At the DFT-r2SCAN level, C4HfNbTi2 in Cmmm shows a unit-cell parameter a of 6.311 angstrom, a cell parameter along the b axis of 8.890 angstrom, a lattice constant c of 3.151 angstrom, a theoretical density of 7.798 g/cm³ and an average nearest-neighbor distance of 2.212 angstrom.
At the DFT-r2SCAN level, Cu2InPd in P4/mmm shows a unit-cell parameter a of 3.907 angstrom, a lattice constant c of 3.825 angstrom, a theoretical density of 9.905 g/cm³ and an average nearest-neighbor distance of 2.734 angstrom.
At the DFT-r2SCAN level, Hf2GaN in R3m (at 2.5 GPa) shows a unit-cell parameter a of 3.175 angstrom, a lattice constant c of 20.90 angstrom, a theoretical density of 12.03 g/cm³, an average nearest-neighbor distance of 2.385 angstrom, a distance from hafnium to the closest atom in its first coordination shell of 2.214 angstrom and a d_max from Hf to its first coordination shell of 2.249 angstrom.
At the r2SCAN+rVV10 level, Cl2Pb2SiSr in Immm shows a unit-cell parameter a of 4.244 angstrom, a cell parameter along the b axis of 6.465 angstrom, a lattice constant c of 13.48 angstrom, a theoretical density of 5.397 g/cm³ and an average nearest-neighbor distance of 2.840 angstrom.
At the DFT-r2SCAN level, F6NiRh in R-3 (+1.2% isotropic strain within the (0001) plane) shows a unit-cell parameter a of 4.974 angstrom, a lattice constant c of 13.35 angstrom, a theoretical density of 4.797 g/cm³, an average nearest-neighbor distance of 1.933 angstrom, a distance from fluorine to the closest atom in its first coordination shell of 1.928 angstrom and a d_max from F to its first coordination shell of 1.966 angstrom.
According to DFT-PBEsol, S2SeZn3 in P3m1 (+1.5% isotropic strain within the (0001) plane) has a unit-cell parameter a of 3.912 angstrom, a lattice constant c of 9.361 angstrom, a theoretical density of 4.541 g/cm³, an average nearest-neighbor distance of 2.346 angstrom, a distance from selenium to the closest atom in its first coordination shell of 2.419 angstrom and a d_max from Se to its first coordination shell of 2.443 angstrom.
At the DFT-HSE06 level, HgMg2S2Se in R3m shows a unit-cell parameter a of 4.140 angstrom, a lattice constant c of 30.18 angstrom, a theoretical density of 4.362 g/cm³ and an average nearest-neighbor distance of 2.506 angstrom.
According to DFT-r2SCAN, AuNi in P4/nmm (under 4 GPa) has a unit-cell parameter a of 2.845 angstrom, a lattice constant c of 6.799 angstrom, a theoretical density of 15.43 g/cm³, an average nearest-neighbor distance of 2.506 angstrom, a distance from nickel to the closest atom in its first coordination shell of 2.372 angstrom and a d_max from Ni to its first coordination shell of 2.965 angstrom.
According to DFT-r2SCAN, BaCaSr2Te4 in P2/m has a unit-cell parameter a of 8.236 angstrom, a cell parameter along the b axis of 4.756 angstrom, a lattice constant c of 8.243 angstrom, a theoretical density of 4.707 g/cm³, an average nearest-neighbor distance of 3.335 angstrom and a β angle of the conventional unit cell of 109.4 °.
At the DFT-r2SCAN level, zinc-blende GeSi (under 3 GPa) shows a unit-cell parameter a of 5.483 angstrom, a theoretical density of 4.058 g/cm³, an average nearest-neighbor distance of 2.374 angstrom, a distance from germanium to the closest atom in its first coordination shell of 2.374 angstrom, a d_max from Ge to its first coordination shell of 2.374 angstrom and a volume strain ε_V of -3.232 %.
At the DFT-HSE06 level, Ag2Ga2S3Te in C2 (-0.75% isotropic strain within the (010) plane) shows a unit-cell parameter a of 12.09 angstrom, a cell parameter along the b axis of 5.890 angstrom, a lattice constant c of 6.001 angstrom, a theoretical density of 5.075 g/cm³, an average nearest-neighbor distance of 2.399 angstrom and a distance from silver to the closest atom in its first coordination shell of 2.553 angstrom.
At the DFT-r2SCAN level, chalcopyrite BCuS2 (+2% isotropic strain within the (110) plane) shows a unit-cell parameter a of 5.012 angstrom, a lattice constant c of 9.223 angstrom, a theoretical density of 3.972 g/cm³, an average nearest-neighbor distance of 2.034 angstrom, a distance from boron to the closest atom in its first coordination shell of 1.958 angstrom and a d_max from B to its first coordination shell of 1.978 angstrom. When unstrained BCuS2 (I-42d) is measured, a = 5.044, c = 8.947 Å (powder X-ray diffraction).
According to DFT-r2SCAN, iron disilicide in Fm-3m (+1% isotropic strain within the (111) plane) has a unit-cell parameter a of 5.359 angstrom, a theoretical density of 4.837 g/cm³, an average nearest-neighbor distance of 2.315 angstrom, a distance from iron to the closest atom in its first coordination shell of 2.315 angstrom, a d_max from Fe to its first coordination shell of 2.322 angstrom and a strain perpendicular to the (111) plane of -1.152 %. As measured, unstrained FeSi2 (Cmce) has a density of 4.74 g/cm³. As measured, unstrained FeSi2 (γ, cubic CaF2 type, Fm-3m) has a = 5.43 Å (metastable phase).
At the DFT-PBEsol level, ZrAlSe in P4/nmm shows a unit-cell parameter a of 3.679 angstrom, a lattice constant c of 8.535 angstrom, a theoretical density of 5.669 g/cm³ and an average nearest-neighbor distance of 2.698 angstrom.
At the DFT-r2SCAN level, Hf2ZrN2 in R-3m shows a unit-cell parameter a of 3.230 angstrom, a lattice constant c of 23.36 angstrom, a theoretical density of 11.24 g/cm³ and an average nearest-neighbor distance of 2.275 angstrom.
According to DFT-r2SCAN, Be3S2Se2Zn in R3m has a unit-cell parameter a of 3.636 angstrom, a lattice constant c of 35.89 angstrom, a theoretical density of 3.812 g/cm³ and an average nearest-neighbor distance of 2.174 angstrom.